Computed values

1. brookite (titanium dioxide), -4.5% biaxial strain in the (001) plane: PET-OMat-S (machine-learned potential) atomic volume 11 Å³ per atom; vs experiment: unstrained TiO2 (Pbca): volume 10.72 Å³/atom (diffraction)
2. Cd2Zn2S3Se (P3m1): PBEsol atomic volume 23 Å³ per atom
3. MoTaHfC3 (C2/c): PET-MAD-S 1.6 (machine-learned potential) atomic volume 11 Å³ per atom
4. Zn2PtGa (F-43m): PBE atomic volume 15 Å³ per atom
5. BiSbTe3 (Cm), Cm order with 41% unlike pairs: PBE+D3(BJ) atomic volume 33 Å³ per atom
6. FeNiB (Fmmm), +3% uniaxial strain along [001]: PBEsol atomic volume 9 Å³ per atom
7. zinc metasilicate (R32), +4.5% uniaxial strain along [11-20]: rigid-ion Morse (force field) atomic volume 9 Å³ per atom; vs experiment: unstrained ZnSiO3 (C2/c): volume 11.05 Å³/atom (diffraction)
8. GaCr3P (Pm-3m): PBE (remark: doubtful) atomic volume 16 Å³ per atom
9. AuAgS (Pnma): PBEsol atomic volume 20 Å³ per atom
10. Cd2AsI (P-6m2): PBEsol atomic volume 26 Å³ per atom
11. trigonal Se (P3121): LDA (remark: doubtful: it relaxed to a cell whose proportions differ from the given one's by over 8%) atomic volume 23 Å³ per atom; vs experiment: volume 26.10 Å³/atom (diffraction)
12. 2H-SnS2 (P-3m1): PBE+D3(BJ) atomic volume 23 Å³ per atom